* ordered MoSe$_{1.5}$Te$_{0.5}$ in P3m1, -2% (0001) biaxial strain: DFT (LDA) calculated band gap 0.59 eV; vs observed: MoSe1.5Te0.5 (alloy, P63/mmc): optical gap 1.42 eV (1 layer, photoluminescence peak)
* Pb$_2$ZnTe$_3$ in I4/mmm, pressure: 2 GPa: PET-MAD-S 1.6 (machine-learned potential) volume 30.3 Å³/atom
* ordered In$_{0.75}$Ga$_{0.25}$P in Pmm2, +3% (001) biaxial strain: HSE06@PBE calculated band gap 1.21 eV; vs observed: In0.75Ga0.25P (P63mc): band gap 1.6 eV (nanostructure, 10 K, photoluminescence assigned to band-to-band emission)
* KCu$_2$NbSe$_4$ in Ama2, pressure: 4 GPa: SCAN mean electron mass 1.28 m_e
* LaLuAl$_2$O$_6$ in I$\bar{4}$2m: DFT (PBEsol) calculated smallest direct gap 3.784 eV
* SiSn in Pmma: optB86b-vdW (remark: doubtful) lowest optical phonon at the zone centre (negative if imaginary) 39.79 cm⁻¹
* α-NaAlO$_2$, +0.5% [1$\bar{1}$00] uniaxial strain: PET-OMat-S (machine-learned potential) energy relative to the unstrained cell 0.189 meV/atom, uniaxial stress, positive in tension 1.310 GPa
* CuAlSSe in R3m, -2.25% biaxial strain in the (11-20) plane: DFT (r2SCAN) lowest optical phonon at the zone centre (negative if imaginary) 56.34 cm⁻¹
* Zn$_2$ScAl$_3$O$_8$ in R$\bar{3}$m, biaxially strained by +1.6% in the (0001) plane, cell otherwise fixed: DFT (PBEsol) energy relative to the unstrained cell 6.480 meV/atom, mean in-plane stress, positive in tension 6.567 GPa
* HfZr$_5$N$_6$ in P$\bar{6}$m2: PET-OMat-S (machine-learned potential) lowest optical phonon at the zone centre (negative if imaginary) 69.03 cm⁻¹
* ordered Mg$_{0.4}$Zn$_{0.6}$O in Cm: DFT (PBEsol) volume 11.9 Å³/atom
* MgZnGe2O6 in R3: DFT (PBE) hole mass (harmonic mean over directions) 2.130 m_e
* BaSrTi2O6 in Fm-3m, -1% uniaxial strain along [110]: DFT (PBE) (remark: doubtful) hole mass (harmonic mean over directions) 1.185 m_e
* AgCuSn in I4/mmm, uniaxial strain ∥ [110]: +2.4%, transverse dimensions constant: DFT (PBE) density of states within about 0.2 eV of the Fermi level 0.329 states/eV per atom, energy relative to the unstrained cell 2.792 meV/atom, uniaxial stress, positive in tension 1.974 GPa
* FePdNiPt in P4/mmm: WC (remark: doubtful: the average over energy may be far from the value at the Fermi level itself, and can even change the other way) density of states within about 0.2 eV of the Fermi level 0.916 states/eV per atom
* 2H-MoSSe in P6$_3$mc, pressure: 1 GPa: DFT (LDA) calculated smallest direct gap 1.529 eV
* In$_4$Al$_2$P$_5$As in Pmm2: DFT (PBEsol) (remark: doubtful) mean electronic relative permittivity 10.43, long-wavelength refractive index (mean over directions) 3.229
* YSi$_2$TaO$_8$ in I$\bar{4}$m2: DFT (LDA) (remark: doubtful: it includes the strain energy of another functional's geometry) energy of formation -3.32 eV/atom
* Sr$_2$CuWSe$_6$ in Fm$\bar{3}$m: RPBE volume 26.2 Å³/atom
* ThRu$_3$Si$_2$ in P6/mmm: PET-OMat-S (machine-learned potential) (remark: without LO-TO splitting) top optical phonon 426 cm-1
* CdCu$_3$O$_4$ in Pm: PET-OMat-S (machine-learned potential) (remark: without LO-TO splitting) top optical phonon 491 cm-1
* AuTa in P4/mmm, fixed AuCu cell: DFT (PBEsol) elastic constant C13 469.5 GPa, elastic constant C33 630.4 GPa, elastic constant C44 277.6 GPa, Poisson's ratio (Hill average) 0.375, longitudinal speed of sound in a polycrystal 5.367 km/s, transverse speed of sound in a polycrystal 2.400 km/s
* ordered AsSeBr$_{0.25}$Cl$_{0.25}$I$_{0.5}$, freestanding sheet, uniaxial ε = +2.25% along the shortest lattice translation: TPSS hole mass (harmonic mean over directions) 1.150 m_e
* ordered Ti$_{0.5}$Zr$_{0.5}$N in P4/mmm, pressure: 4 GPa: DFT (PBE) volume 10.9 Å³/atom